Calculated properties

Q: What does PBEsol give for tetragonal CrRh₄ in I4/m (uniaxial strain ε = -1% along [100]) (remark: without LO-TO splitting)?
A: The highest zone-center phonon frequency is 238 cm-1.

Task: estimate the PBEsol result for orthorhombic Ru₂IrNi in Pmm2.
Answer: bulk modulus 328 GPa

Task: estimate the HISS result for orthorhombic InGa₃PAs₃ in Pmm2.
Answer: volume 23 Å³/atom

Task: estimate the PBEsol result for trigonal Rb₄Se₃S in P3m1 (remark: doubtful).
Answer: mean electronic relative permittivity 3.889 and long-wavelength refractive index (mean over directions) 1.972

Q: What does LDA give for orthorhombic HfZr₂VN₄ in Pmmm (in the unit cell of HfZr₂TiN₄)?
A: The calculated band gap is 0.0 eV.

Task: estimate the r2SCAN+SOC result for CsRbNa2SeTe in P4mm.
Answer: energy of mixing from Rb2Na2SeTe and Cs2Na2SeTe in the P4mm structure 0.950 meV/atom

Task: estimate the r²SCAN result for wurtzite beryllium telluride in P6₃mc ((112̄0) plane strained biaxially by +1.5%) (remark: without LO-TO splitting).
Answer: highest zone-center phonon frequency 483 cm-1
Measurements on BeTe (F-43m) find a highest zone-centre phonon of 461 cm⁻¹ (film, Raman scattering).

Q: What does PBEsol give for Ag4OSe in P4mm (remark: without LO-TO splitting)?
A: The highest zone-center phonon frequency is 401 cm-1.

Task: estimate the r²SCAN result for rhombohedral La₂PtAl₃ in R3̄m (remark: without LO-TO splitting).
Answer: highest zone-center phonon frequency 308 cm-1

Task: estimate the r²SCAN result for SrZnSb in C2/m.
Answer: hole mass (harmonic mean over directions) 0.375 m_e

Q: What does LDA give for rhombohedral CaLaPTe in R3m (remark: without LO-TO splitting)?
A: The highest zone-center phonon frequency is 241 cm-1.

Task: estimate the rSCAN result for MgLaAg2Zn2 in P-3m1 (remark: doubtful: it includes the strain energy of another functional's geometry).
Answer: formation energy -0.3 eV/atom

Task: estimate the HSE06 result for tetragonal Zr₆WPt in I4/mmm (uniaxial strain ε = -2.4% along [110]).
Answer: lowest optical phonon at the zone centre (negative if imaginary) 104.0 cm⁻¹

Q: What does HSE06 give for Ca2SbN3 in C2/c?
A: The volume is 16 Å³/atom.

Q: What does r²SCAN give for cubic MgNiCuSn in F4̄3m?
A: The formation energy is -0.1 eV/atom.

Task: estimate the PET-MAD-S 1.6 (machine-learned potential) result for tetragonal Ga₂SnS in I4̄2d.
Answer: shear modulus (Hill average) 21.63 GPa, Young's modulus (Hill average) 56.22 GPa, elastic constant C11 62.88 GPa, elastic constant C12 41.64 GPa, elastic constant C13 34.19 GPa and elastic constant C33 75.44 GPa

Q: What does PET-OMat-S (machine-learned potential) give for cubic LaCu₅ in F4̄3m?
A: The formation energy is -0.1 eV/atom.
Measurements on LaCu5 (P6/mmm) find a formation enthalpy of -75.7 kJ/mol, or -0.131 eV/atom (298 K).

Task: estimate the PET-OMAD-S (machine-learned potential) result for Ba2Ag2Al in Immm.
Answer: shear modulus (Hill average) 12.15 GPa, Young's modulus (Hill average) 31.75 GPa, Poisson's ratio (Hill average) 0.307, longitudinal speed of sound in a polycrystal 2.720 km/s, transverse speed of sound in a polycrystal 1.436 km/s and elastic Debye temperature 155.2 K

Q: What does PBEsol give for β-ErH2 in Fm-3m (+2% biaxial strain in the (110) plane)?
A: The density is 7.998 g/cm³, the mean distance to the nearest neighbour is 2.243 Å, the shortest distance from H to its first shell of neighbours is 2.243 Å, the longest distance from H to its first shell of neighbours is 2.261 Å and the strain normal to the (110) plane is -0.867 %.
As measured, unstrained ErH2 (fluorite, Fm-3m) has a density of 8.36 g/cm³.

Q: What does r²SCAN give for rhombohedral CdZn₄Se₄Te in R3m (under 1.5 GPa)?
A: The lattice constant a is 4.077 Å, the lattice constant c is 50.76 Å, the density is 5.572 g/cm³, the mean distance to the nearest neighbour is 2.477 Å, the shortest distance from Te to its first shell of neighbours is 2.607 Å and the longest distance from Te to its first shell of neighbours is 2.723 Å.

Task: estimate the HSE06 result for cubic Ba₂RuInO₆ in Fm3̄m ((111) plane strained biaxially by +1.5%) (remark: not the ground state).
Answer: lowest optical phonon at the zone centre (negative if imaginary) 53.81 cm⁻¹

Q: What does r²SCAN give for orthorhombic W₃VC₄ in Amm2?
A: The density is 13.32 g/cm³, the mean distance to the nearest neighbour is 2.169 Å, the lattice constant a is 2.897 Å, the lattice constant b is 5.594 Å, the lattice constant c is 10.01 Å and the mean distance from the V site to its 6 nearest neighbours is 2.169 Å.

Task: estimate the SevenNet-l3i5 (machine-learned potential) result for tetragonal AuCuIn₂Se₄ in I4̄.
Answer: volume 27 Å³/atom

Q: What does r²SCAN give for triclinic BaSrZnCd₃Al₂Si₂ in P1?
A: The formation energy is -0.3 eV/atom.